{"formula": "GaN (gallium nitride)", "sg": "F-43m", "case": "lattice parameters set to FeN values", "xc": "r²SCAN", "calculated energy gap [eV]": 3.5, "experiment": "unstrained GaN (2H, P63mc): band gap = 3.39 eV (300 K)"}
{"formula": "Mg1 O3 Sn2", "sg": "P4/nmm", "case": "(001) in-plane biaxial strain of -0.75%", "xc": "LDA", "calculated energy gap [eV]": 1.1}
{"formula": "Cd4CCl4", "sg": "I4/mmm", "xc": "HSE06@PBE", "calculated energy gap [eV]": 1.4}
{"formula": "1T-TiS2", "sg": "P-3m1", "case": "-1% biaxial strain in the (0001) plane", "xc": "r²SCAN", "remark": "doubtful: so small a gap may close between the k-points", "calculated energy gap [eV]": 0.1, "experiment": "TiS2 (P-3m1): band gap = 0.3 eV (give or take 0.1, an indirect gap, at an unstated temperature, by angle-resolved photoemission, on a nearly stoichiometric sample)"}
{"formula": "O8 Ti1 Zr3", "sg": "P2/m", "case": "lattice parameters set to TiRu3O8 values", "xc": "HSE06", "calculated energy gap [eV]": 4.5}
{"formula": "Ge2SSe", "case": "sheet", "xc": "HSE06@PBE", "calculated energy gap [eV]": 1.5}
{"formula": "As1 Bi4 I1 Te4", "sg": "C2/m", "xc": "PBE+D3(BJ)", "calculated energy gap [eV]": 0.0}
{"formula": "Pb2NBr", "sg": "R-3m", "xc": "PBE", "calculated energy gap [eV]": 0.0}
{"formula": "TiO2", "sg": "P42/nmc", "xc": "HSE06", "calculated energy gap [eV]": 4.0, "experiment": "TiO2 (phase not stated): band gap = 3.0 eV (298 K)"}
{"formula": "HgZnTe2", "sg": "R3m", "xc": "PBE", "remark": "doubtful: so small a gap may close between the k-points", "calculated energy gap [eV]": 0.0}
{"formula": "Ge3 Si1", "sg": "P3m1", "case": "-1% uniaxial deformation along [0001]", "xc": "HSE06", "calculated energy gap [eV]": 0.5}
{"formula": "Hf1 S1 Se3 Sn1", "case": "free-standing 2D crystal, biaxial in-plane strain ε = -1.5%", "xc": "HSE06", "remark": "doubtful: the run may have ended in a false, metastable or unconverged electronic or spin state", "calculated energy gap [eV]": 0.0}
{"formula": "As2 Ga4 N1 Sb1", "sg": "Pmm2", "xc": "AM05", "calculated energy gap [eV]": 0.0}
{"formula": "C5 Si3 Ti2", "sg": "R3m", "case": "(0001) in-plane biaxial strain of +1.2%", "xc": "rSCAN", "calculated energy gap [eV]": 1.3}
{"formula": "Mg1 Pb4 Sn1 Te6", "sg": "P-3m1", "xc": "PBE0", "calculated energy gap [eV]": 1.6}
{"formula": "Al2 S1 Se1", "sg": "P-3m1", "xc": "HSE06@PBE", "calculated energy gap [eV]": 2.0}
{"formula": "SiBr4 (silicon tetrabromide)", "sg": "P21/c", "xc": "HSE06", "calculated energy gap [eV]": 5.3}
{"formula": "Al2 O6 Sr1 Ti1", "sg": "P4/mmm", "case": "lattice parameters set to SrAl2ZrO6 values", "xc": "HSE06+D3(BJ)-ATM", "calculated energy gap [eV]": 1.3}
{"formula": "Ag2 Ni3 Pd1 Sn2", "sg": "Pm", "xc": "r²SCAN", "calculated energy gap [eV]": 0.0}
{"formula": "Br1 Cu2 N2 Nb1", "sg": "P-6m2", "case": "(10-10) in-plane biaxial strain of +3%", "xc": "LDA", "calculated energy gap [eV]": 0.0}
{"formula": "B1 Fe1 Ni1", "sg": "Ima2", "case": "-2.4% uniaxial deformation along [010]", "xc": "LDA", "calculated energy gap [eV]": 0.0}
{"formula": "S1 Se3 W2", "sg": "P3m1", "xc": "PBE+D3(BJ)", "remark": "doubtful: the k-points may have missed a band edge, or a crossing of bands", "calculated energy gap [eV]": 0.8}
{"formula": "Fe1 Mn1 Ni9 Pd1", "sg": "Amm2", "xc": "WC", "calculated energy gap [eV]": 0.0}
{"formula": "As1 Nb1 P1 Ta1", "sg": "Imm2", "case": "(001) in-plane biaxial strain of -3%", "xc": "TPSS", "calculated energy gap [eV]": 0.0}